WC-type NbN, under 9 GPa by r²SCAN => lattice constant a 2.926 Å, lattice constant c 2.855 Å, density 8.388 g/cm³, mean distance to the nearest neighbour 2.212 Å, shortest distance from N to its first shell of neighbours 2.212 Å, longest distance from N to its first shell of neighbours 2.212 Å [lab value: NbN (WC type, P-6m2) at ambient pressure: a = 2.95, c = 2.772 Å (N-deficient, NbN0.80-NbN0.90); NbN (hexagonal) at ambient pressure: density 8.43 g/cm³]
CoCuGeSi (space group Pm) by GGA-PBEsol => shortest distance from Ge to its first shell of neighbours 2.311 Å, longest distance from Ge to its first shell of neighbours 2.760 Å
α-WO3 (space group P4/nmm), under 8 GPa by MACE-MPA-0 (machine-learned potential) => volume 13.9 Å³ per atom [lab value: WO3 (P4/nmm) at ambient pressure: volume 13.83 Å³/atom (diffraction)]
Mg6S5Se (space group P3m1), +2% equibiaxial strain in (10-10) by PBE0@PBE => calculated band gap 4.17 eV
MoS2, sheet, uniaxial strain of +1.5% parallel to the shortest primitive vector by revPBE => energy relative to the unstrained cell 2.290 meV/atom, uniaxial stress, positive in tension 1.697 N/m
NaLaFeTaO6 (space group F-43m) by GGA-PBE (remark: doubtful) => formation energy -2.45 eV per atom
Li3CuB4C4 (space group P2/m), [001] axis strained uniaxially by -1.5% by GGA-PBE => volume 8.0 Å³ per atom
MgCdZnO3 (space group Cm), uniaxially strained by +3% along [001], zero transverse strain by GGA-PBEsol => mean distance to the nearest neighbour 2.026 Å, shortest distance from O to its first shell of neighbours 1.982 Å, longest distance from O to its first shell of neighbours 2.221 Å
Ta3NbS10 (space group P4mm), at 1 GPa by PET-OMat-S (machine-learned potential) => volume 33.9 Å³ per atom
rock-salt GaAs (space group Fm-3m) by rSCAN => formation energy -0.04 eV per atom [lab value: GaAs (F-43m): formation enthalpy -17 kcal/mol (298 K)]
Al2AsSb (space group R3m) by PBE+D3(BJ) => hole mass (harmonic mean over directions) 0.201 m_e
SiGe (space group R-3m), -2% equibiaxial strain in (0001) by HSE => calculated smallest direct gap 1.268 eV
Mg3Al (space group Pm-3m) by r²SCAN => density of states within about 0.2 eV of the Fermi level 0.374 states/eV per atom, mean Fermi velocity 10.28 10⁵ m/s
Zr2TaNb2N5 (space group R3m), -1.5% equibiaxial strain in (0001) by GGA-PBEsol => strain normal to the (0001) plane 1.693 %
epsilon-Ag3Sn (space group Pmmn), +3% equibiaxial strain in (010) by GGA-PBEsol => lattice constant a 4.930 Å, lattice constant b 5.771 Å, lattice constant c 5.278 Å, density 9.783 g/cm³, mean distance to the nearest neighbour 2.881 Å, shortest distance from Sn to its first shell of neighbours 2.887 Å [lab value: Ag3Sn (Pmmn): a = 2.99, c = 4.81 Å (on the paper's own axes); unstrained Ag3Sn (Pmmn): density 9.83 g/cm³ (aged filings)]
ZrN (space group P63/mmc), -3% biaxial strain in the (0001) plane by GGA-PBEsol => strain normal to the (0001) plane 1.699 %